Calculated properties

According to WC, β-Ge3N4 (space group P63/m) (-1.2% biaxial strain in the (0001) plane) has a conduction-band effective mass of 0.25 m_0.
At the DFT-r2SCAN level, α-quartz SiO2 (space group P3121) (+1.2% biaxial strain in the (0001) plane) shows a conduction-band effective mass of 0.50 m_0. Experimentally, SiO2 (amorphous) has an electron mass of 0.5 m_e (film, tunnelling effective mass, thermally grown thin oxide, Fowler-Nordheim tunnelling).
According to DFT-PBEsol, tetragonal SrLi$_4$N$_2$ (space group I4$_1$/amd) has a conduction-band effective mass of 0.27 m_0.
At the DFT (LDA) level, Cu2GaAlO4 (space group P-3m1) shows a conduction-band effective mass of 0.53 m_0.
According to GLLB-SC, cubic ZnS has a conduction-band effective mass of 0.20 m_0. Experimentally, it has an electron mass of 0.2 m_e (infrared cyclotron resonance in pulsed fields).
According to rSCAN, Al2InGaO6 (space group P-6m2, #187) has a conduction-band effective mass of 0.29 m_0.
According to DFT-PBEsol, tetragonal ScLaBaO$_4$ (space group I4mm) has a conduction-band effective mass of 0.60 m_0.
According to GFN1-xTB (tight binding), monoclinic GeSi$_2$N$_4$ (space group Cc) (-2% biaxial strain in the (001) plane) has a conduction-band effective mass of 0.72 m_0.
At the DFT-r2SCAN level, Na2CdSe2O6 (space group R-3m) shows a conduction-band effective mass of 0.68 m_0.
At the DFT (LDA) level, Zr2As3PS12 (space group Pm) shows a conduction-band effective mass of 0.74 m_0.
According to DFT-PBEsol, rhombohedral HfZn$_2$GeO$_6$ (space group R3) has a conduction-band effective mass of 0.30 m_0.
According to mBJ, trigonal Zn$_2$CdS$_2$Se (space group P3m1) (+2.4% biaxial strain in the (0001) plane, other dimensions held) has a conduction-band effective mass of 0.24 m_0.
According to PBE+D4, NaLiCl2 (space group Amm2) has a conduction-band effective mass of 0.45 m_0.
According to DFT-PBE, orthorhombic MoW$_3$Se$_8$ (space group Pmm2) (+4.5% biaxial strain in the (010) plane, other dimensions held) has a conduction-band effective mass of 0.55 m_0.
According to DFT-PBE, tetragonal Ti$_2$SrBaO$_6$ (space group P4/mmm) has a conduction-band effective mass of 0.59 m_0.
According to DFT-PBEsol, tetragonal Nb$_2$MgO$_6$ (space group P4$_2$/mnm) (-1.5% biaxial strain in the (001) plane) (remark: doubtful: the k-points may have missed a band edge, or a crossing of bands) has a conduction-band effective mass of 1.27 m_0.
At the DFT-PBE level, orthorhombic Zn$_2$Mg$_2$TeSe$_3$ (space group Fmm2) shows a conduction-band effective mass of 0.14 m_0.
According to DFT-PBE, trigonal ZnCdTe$_2$ (space group P3m1) (+1.5% biaxial strain in the (0001) plane, other dimensions held) has a conduction-band effective mass of 0.06 m_0.
At the revPBE+D3 level, rhombohedral AlInCdO$_4$ (space group R3m) (-0.8% biaxial strain in the (11-20) plane) shows a conduction-band effective mass of 0.24 m_0.
According to DFT-PBE, orthorhombic Ti$_2$SrSnO$_6$ (space group Amm2) (remark: doubtful) has a conduction-band effective mass of 1.34 m_0.
At the revPBE level, orthorhombic ZrHf$_3$O$_8$ (space group Pmm2) shows a conduction-band effective mass of 0.88 m_0.
According to r2SCAN+rVV10, monoclinic SnGeSi$_2$O$_8$ (space group C2) (-0.8% uniaxial strain along [100]) has a conduction-band effective mass of 0.54 m_0.
According to DFT-PBE, Sc2In3BN6 (space group Cm) has a conduction-band effective mass of 0.21 m_0.
According to DFT-PBEsol, MgZnSn2O6 (space group R3) has a conduction-band effective mass of 0.24 m_0.